First-principles data

Formula, Space group, System, Theory, Remark, Result, experimental value
Hg7InS6Cl5, P-1, -, LAK, -, lattice constant a 7.624 Å; lattice constant b 10.776 Å; lattice constant c 14.112 Å; cell angle α 109.64 degrees; cell angle β 105.51 degrees; cell angle γ 93.37 degrees, -
brown phase BaNd2CuO5, -, -, HSEsol, 4f levels left out, computed band gap 3.52 eV, -
Cs2W3O9(TeO3), P63, -, DFT (LDA), -, energy of formation -2.32 eV/atom, -
CrSi, P213, -, DFT (LDA), -, energy of formation -0.36 eV/atom, "formation enthalpy -53.3 kJ/mol, or -0.276 eV/atom (298 K, Knudsen effusion mass spectrometry)"
Ag7AsS6, #198, -, BLYP, it relaxed far from the starting structure, lattice constant a 11.790 Å, a = 10.475 Å (diffraction)
Nb3Se5Cl7, #11, -, r2SCANh, -, volume 27.1 Å³/atom, volume 24.81 Å³/atom (diffraction)
CuN3, I41/a, on the r2SCAN structure, r2SCANh, -, computed band gap 2.07 eV, band gap 4.17 eV
tetragonal USi2, -, -, BEEF-vdW, -, volume 18.3 Å³/atom, volume 18.14 Å³/atom (diffraction)
zircon-type LuVO4, #141, -, LAK, -, lattice constant a 7.061 Å; lattice constant c 6.263 Å, "a = 7.026, c = 6.231 Å (zircon)"
Ag8SiS6, Pna21, -, vdW-DF-cx, it relaxed far from the starting structure, energy of formation -0.20 eV/atom, -
inyoite (CaB3O3(OH)5·4H2O), -, -, DFT-r2SCAN, -, isotropic shear modulus 13.7 GPa; isotropic Young's modulus 35.6 GPa; isotropic Poisson's ratio 0.302; elastic constant C11 56.0 GPa; elastic constant C12 15.6 GPa; elastic constant C13 20.7 GPa, -
rock-salt BaO, Fm-3m, -, RPBE, -, electronic permittivity 4.11, electronic permittivity 3.83 (rocksalt)
rock salt SnTe, -, -, PBE+D3, -, isotropic shear modulus 30.7 GPa; isotropic Young's modulus 75.2 GPa; isotropic Poisson's ratio 0.226; elastic constant C11 138 GPa; elastic constant C12 -0.3 GPa; elastic constant C13 -0.3 GPa, "shear modulus 20.8 GPa (isotropic average of measured elastic constants), Young's modulus 51.2 GPa (ultrasonic pulse echo), Poisson's ratio 0.3 (ultrasonic pulse echo), C11 109.3 GPa (cubic, 293 K), C12 7.5 GPa (298 K)"
Sc5Sn3, #193, -, "PET-OMat (a learned potential that was trained on PBE), at its own relaxed structure and not DFT's", -, volume 23.6 Å³/atom, volume 22.85 Å³/atom (diffraction)
LaAuSb2, #129, -, r2SCAN+rVV10, -, volume 26.1 Å³/atom, volume 25.66 Å³/atom (diffraction)
Ba3P3O10Cl, #29, -, optB86b-vdW, -, computed band gap 5.35 eV, -
FeSi-type OsSi, -, with r2SCAN cell and atomic positions, CAM-B3LYP, -, computed band gap 3.69 eV, band gap 0.34 eV (direct)
gamma-InSe, -, -, "MACE-MPA-0 (a learned potential that was trained on PBE), at its own relaxed structure and not DFT's", -, volume 33.4 Å³/atom, -
ZrS3, #11, -, revPBE+D3, without LO-TO splitting, top optical phonon 512 cm-1, highest zone-centre phonon 530 cm⁻¹ (Raman)
L12 NbRh3, -, -, MS2, -, isotropic shear modulus 169 GPa; isotropic Young's modulus 422 GPa; isotropic Poisson's ratio 0.252; elastic constant C11 451 GPa; elastic constant C12 199 GPa; elastic constant C13 199 GPa, -
D022 TiAl3, #139, -, AM05, -, lattice constant a 3.815 Å; lattice constant c 8.546 Å, "a = 3.854, c = 8.584 Å (DO22, powder diffraction)"
Li2Pd3B, #212, -, r2SCAN+rVV10, -, lattice constant a 6.749 Å, a = 6.753 Å
Tl2Hg3S4, #15, -, r2SCAN0, -, computed least direct gap 3.51 eV, -
Eu3In2P4, #58, -, DFT-HSE06, -, computed band gap 0.51 eV, "band gap 0.5 eV (approximate, from Eg/2kT fit over 130-300 K, resistivity vs temperature)"